Simulation summary

When Sc₄AgAl₃ in P4/mmm is calculated with DFT-r2SCAN, the unscreened plasma energy of free electrons is 3.14 eV, the least unscreened plasma energy over polarisations is 2.54 eV, the lowest plasmon is 13.59 eV, the plasmonic quality −ε1/ε2 at 633 nm is 0.15, the sunlight absorbed by an opaque piece is 43 % and the daylight through a 10 nm film is 23 %.
When Tl₃AlBr₆ in Cmc2₁ is calculated with r2SCAN+rVV10, the energy of formation is -1.06 eV per atom.
We ran r2SCAN+rVV10 on RbNdSe2 in R-3m and found that its mean Bader charge (Rb) is 0.79 e, its mean Bader charge (Nd) is 1.89 e and its mean Bader charge (Se) is -1.34 e.
We ran DFT-r2SCAN on Sr₂Cu₄SnGe₃ in P-4m2 and found that its energy of formation is -0.35 eV per atom.
When Ta₈W in I4/mmm is calculated with DFT-r2SCAN, the mean Bader charge (Ta) is 0.11 e and the mean Bader charge (W) is -0.87 e.
We ran r2SCAN+rVV10 on RbBaPuCl₆ in P-31c and found that its electron density of states mass is 20 m_e, its effective density of conduction states at 300 K is 2.2e+21 per cm³, its distance to the next conduction band of its spin is 0.00 eV, its distance to the conduction bottom of the other spin is 1.64 eV, its hole density of states mass is 24 m_e and its effective density of valence states at 300 K is 2.9e+21 per cm³.
We ran r2SCAN+U on Na₂Cu(SO₄)₂·6H₂O in P2₁/c and found that its nearest neighbours (H–O) is 0.97 Å, its nearest neighbours (S–O) is 1.47 Å, its nearest neighbours (Cu–O) is 1.95 Å and its nearest neighbours (Na–O) is 2.37 Å.
In the lab, LaNiO3 (rhombohedral perovskite, R-3c) shows a Debye temperature of 465 K (single crystal, calorimetric, specific heat). When cubic LaNiO₃ is calculated with r2SCAN+U (remark: metallic, and in good metals electrons carry most of the heat), the bulk over shear modulus is 1.71, the longitudinal sound speed is 6.86 km/s, the transverse sound speed is 3.93 km/s, the mean sound speed is 4.37 km/s, the Debye temperature is 580 K and the minimum lattice thermal conductivity is 1.6 W/(m K).